Calculated properties

Q: What does r2SCAN+rVV10 give for ZrMo2O8 (P-3m1)?
A: The V/N is 15.3 Å3/atom.
In experiments on ZrMo2O8 (C2/c), the volume is 13.00 Å³/atom (diffraction).

Task: estimate the r2SCAN+rVV10 with HSE06 band edges result for Sn on As's site in As2SeS2 (P21/c) (site 4e at 0.29 0.67 0.98, in the growth that favours it most).
Answer: formation energy with the Fermi level at midgap 0.99 eV

Task: estimate the r2SCAN+rVV10 with HSE06 band edges result for a zinc-on-terbium antisite in CsTbZnSe<sub>3</sub> (Cmcm) (at the allowed chemical potentials that minimize its formation energy).
Answer: E<sub>f</sub>(q = +1, E<sub>F</sub> = E<sub>VBM</sub>) 0.92 eV, E<sub>f</sub>(q = 0, E<sub>F</sub> = E<sub>VBM</sub>) 1.17 eV and E<sub>f</sub>(q = -1, E<sub>F</sub> = E<sub>VBM</sub>) 2.06 eV

Task: estimate the r²SCAN result for 3R-AgAlO<sub>2</sub>.
Answer: NN Al–O separation 1.92 Å and NN Ag–O separation 2.11 Å

Q: What does r2SCAN+rVV10 give for a random alloy of PbTe0.629Se0.371 (Fm-3m)?
A: The avg. NN spacing (Pb–Te) is 3.22 Å and the avg. NN spacing (Pb–Se) is 3.11 Å.

Q: What does r²SCAN give for ScTaRu<sub>2</sub> (100) (P4/mmm) (terminated by half a plane of Ru over ScTa)?
A: The work function is 3.26 eV.

Task: estimate the r2SCAN+U+rVV10 result for ScCrCl<sub>6</sub> (C2).
Answer: energy of exfoliation 11.8 meV/Å², exfoliation energy 48 meV per atom, monolayer E<sub>vac</sub> − E<sub>VBM</sub> 8.03 eV, electron affinity of an isolated layer 5.01 eV and net magnetic moment of the monolayer 3 μB per formula unit

Q: What does r²SCAN give for the (001) surface of CoPt (Pmma) (ending in Co over Pt)?
A: The work function is 4.77 eV.

Q: What does r2SCAN with HSE06 band edges give for Sn on Bi's site in Sr2Bi2O2Se3 (C2/m) (in the growth that favours it most) (remark: further charges may be stable)?
A: The E<sub>f</sub>(q = +1, E<sub>F</sub> = E<sub>VBM</sub>) is 0.64 eV, the E<sub>f</sub>(q = 0, E<sub>F</sub> = E<sub>VBM</sub>) is 1.17 eV and the E<sub>f</sub>(q = -1, E<sub>F</sub> = E<sub>VBM</sub>) is 1.60 eV.

Task: estimate the HSE result for a strontium substitutional on silver in LaAgOTe (P4/nmm) (remark: further charges may be stable).
Answer: E(1+/1-) - E<sub>VBM</sub> 1.80 eV, E<sub>CBM</sub> - E(1+/1-) 0.60 eV, E(1-/3-) - E<sub>VBM</sub> 2.19 eV and E<sub>CBM</sub> - E(1-/3-) 0.21 eV

Q: What does r²SCAN give for the (100) surface of Sr2CoOsO6 (I4/m) (ending in half a plane of O over half a plane of O and Sr2CoOsO2)?
A: The average surface stress (f<sub>xx</sub> + f<sub>yy</sub>)/2 (positive in tension) is 0.4 N/m.

Task: estimate the HSE result for ordered CdI<sub>0.5</sub>Cl<sub>1.5</sub> (C2/m).
Answer: theoretical monolayer band gap 3.90 eV